Simulation summary

Task: estimate the DFT (r2SCAN) result for moissanite-6H (carborundum) ((0001) biaxial strain, ε = +1.6%).
Answer: mean atomic volume 10.6 Å^3/atom
Measurements on unstrained SiC (6-layer polytype, P63mc) find a volume of 10.36 Å³/atom (diffraction).

Q: What does DFT (r2SCAN) give for tetragonal CdPt5 (P4/mmm)?
A: The mean atomic volume is 15.8 Å^3/atom.

Q: What does PET-OMAD-S (machine-learned potential) give for In2BP3 (I-4m2)?
A: The mean atomic volume is 20.0 Å^3/atom.

Task: estimate the DFT-PBEsol result for orthorhombic Al2Cu3Co (Cmmm).
Answer: electronic DOS in a window of about ±0.2 eV centered on the Fermi energy 0.613 states/eV per atom, modulus of rigidity (Hill average) 60.26 GPa, polycrystalline Young's modulus (Hill) 160.2 GPa, VRH Poisson's ratio 0.329, aggregate compressional wave velocity V_P 5.802 km/s and transverse acoustic velocity v_T in polycrystalline form 2.929 km/s

Task: estimate the DFT (LDA) result for TiNbCr4 (F-43m).
Answer: electronic DOS in a window of about ±0.2 eV centered on the Fermi energy 0.686 states/eV per atom

Q: What does OFR2 give for hexagonal PbInSb (P63mc)?
A: The mean atomic volume is 30.6 Å^3/atom.

Q: What does hybrid DFT (HSE06) give for Ga3AlN2Sb2 (Pmm2)?
A: The calculated bandgap is 0.00 eV.

Q: What does DFT (r2SCAN) give for Ti2CuAl (Pmmm)?
A: The electronic DOS in a window of about ±0.2 eV centered on the Fermi energy is 0.862 states/eV per atom, the average electron speed at the Fermi level is 3.324 10⁵ m/s, the ħω_p (directional average) is 4.720 eV and the (ρλ)_avg over directions is 9.213 10⁻¹⁶ Ω m².